Simulation summary

Experimentally, Co2NbSn (Fm-3m) has a saturation moment per atom of 0.13 μB (L2_1).
Q: What does r2SCAN give for L21 Co2NbSn?
A: The maximum magnetic moment on an individual atom is 1.45 μ_B, the net magnetization is 0.60 T, the Fermi-level spin polarization magnitude is 93 % and the E(lowest non-FM order) − E(FM) is 85 meV per magnetic atom.

Task: estimate the HSE06 result for Zn2Ga2S5 (P21).
Answer: calculated bandgap 3.49 eV

Task: estimate the HSE06 result for Ir2(SO4)3 (P21/c).
Answer: calculated bandgap 3.77 eV

Q: What does HSE06 give for Mg4Sc5In3S16 (P2)?
A: The calculated minimum direct band gap is 2.94 eV and the calculated band gap with SOC is 2.92 eV.

Q: What does HSE06 give for Be4WN4 (R3m)?
A: The calculated bandgap is 2.55 eV.

Task: estimate the HSE06 result for Rb11SbTe4 (I4/m).
Answer: calculated bandgap 1.25 eV

Task: estimate the r2SCAN+rVV10 result for Ag4SbTe (R3m).
Answer: bulk modulus B 48 GPa

Task: estimate the r2SCAN result for perovskite BaZrS3.
Answer: formation enthalpy -2.14 eV atom⁻¹

Q: What does r2SCAN give for the (001) surface plane of Ca8W7TeO32 (P-4)?
A: The γ_surf is 0.58 J/m^2.

Task: estimate the r2SCAN+rVV10 result for the (10-10) surface plane of MgZnBeTe3 (P61).
Answer: γ_surf 0.43 J/m^2

Q: What does r2SCAN+rVV10 give for the (100) surface plane of GaSiAs (Cmc21)?
A: The γ_surf is 0.73 J/m^2.

Task: estimate the HSEsol result for TlIn18Sb5S36 (Pm).
Answer: magnetization M 0.00 Bohr magnetons per atom

As measured, TiO2 (rutile, P42/mnm) has a mean surface energy of 2.2 J/m² (anhydrous surface).
Task: estimate the r2SCAN result for the (101) surface plane of baddeleyite-type TiO2 (P21/c).
Answer: γ_surf 1.11 J/m^2

Task: estimate the r2SCAN+rVV10 result for RuSiTe (P21/c).
Answer: density 7.49 g/cm^3, E_compound − E_competing phases 271 meV per atom, cohesive energy per atom 4.89 eV atom⁻¹ and density of states at the Fermi energy 0.57 per eV per atom

Task: estimate the r2SCAN result for the (001) surface plane of Ba23Pt11Au2O36 (Pm).
Answer: γ_surf 0.49 J/m^2

In experiments on ZnSe (F-43m), the band gap is 2.58 eV (298 K).
Task: estimate the HSE06 result for ZnSe (Pbam).
Answer: calculated bandgap 2.53 eV

Q: What does r2SCAN+rVV10 give for Ta5S2 (I4/mmm)?
A: The density is 13.54 g/cm^3, the E_compound − E_competing phases is 36 meV per atom, the cohesive energy per atom is 7.44 eV atom⁻¹ and the density of states at the Fermi energy is 0.40 per eV per atom.

Q: What does HSE06 give for Sr2VSbO6 (Pna21)?
A: The average volume per atom is 17.1 A^3/atom.

Task: estimate the r2SCAN result for BiAlTeO6 (Pna21).
Answer: bulk modulus B 158 GPa

Task: estimate the r2SCAN result for the (0001) surface plane of Zr3AsN3 (P-31m).
Answer: γ_surf 0.99 J/m^2

Task: estimate the r2SCAN result for a neutral Co vacancy in Mn3CoSi4 (R3).
Answer: change in total cell magnetization due to one vacancy -1.49 μ_B

Q: What does HSE06 give for Cu7Mn4InGe4Se16 (P1)?
A: The magnetization M is 0.57 Bohr magnetons per atom.

Task: estimate the r2SCAN result for Sc2C (R-3m) (remark: the magnetic order is undecided).
Answer: magnetization M 0.06 Bohr magnetons per atom

Task: estimate the r2SCAN result for ScW3N6 (C2/m) (treated as non-magnetic).
Answer: calculated bandgap 0.00 eV

Task: estimate the a hybrid's calculation of manganese's light (HSE06 ΔSCF on r2SCAN+U's structure, scaled to measurement) result for CaTiTeO6 (P312).
Answer: Eem(Mn²⁺) 2.43 eV

Task: estimate the r2SCAN result for HfAs2O7 (P21/c).
Answer: bulk modulus B 19 GPa

Task: estimate the r2SCAN result for CaMg4Se5 (I4/m).
Answer: calculated minimum direct band gap 3.22 eV

Q: What does DD-r2SCANH with spin-orbit coupling give for ZnBe3Te4 (P63mc)?
A: The Eg^dir − Eg (DD-r2SCANH) is 0.00 eV.

Task: estimate the HSE06 result for CaBiMgO2(AsO4) (Pnma).
Answer: calculated bandgap 4.69 eV

Task: estimate the HSE06+D3 result for CdAlSbS (R3m).
Answer: magnetization M 0.00 Bohr magnetons per atom

Task: estimate the HSE06 result for Sr2LaAlO5 (Ima2).
Answer: magnetization M 0.00 Bohr magnetons per atom

Task: estimate the r2SCAN+rVV10 result for Sn2W8Se11S12 (P-3).
Answer: density 7.05 g/cm^3, E_compound − E_competing phases 29 meV per atom and cohesive energy per atom 4.93 eV atom⁻¹